First-principles data

## Ba$_{2}$GaTaO$_{6}$ (Fm$\bar{3}$m, #225)
hybrid DFT (HSE06) results
formation enthalpy: -2.8 eV per atom

## GaAs (P42/mnm)
GFN1-xTB (tight binding) results
V/N: 25 A^3/atom
observed: GaAs (F-43m): volume 22.59 Å³/atom (diffraction)

## La$_{2}$CoNiO$_{6}$ (R$\bar{3}$, #148), applied [11$\bar{2}$0]–[1$\bar{1}$00] shear of +1.2%
hybrid DFT (HSE06) results
theoretical energy band gap: 1.1 eV

## Al$_{4}$N$_{2}$AsSb (Pmm2, #25)
HISS results
theoretical energy band gap: 0.0 eV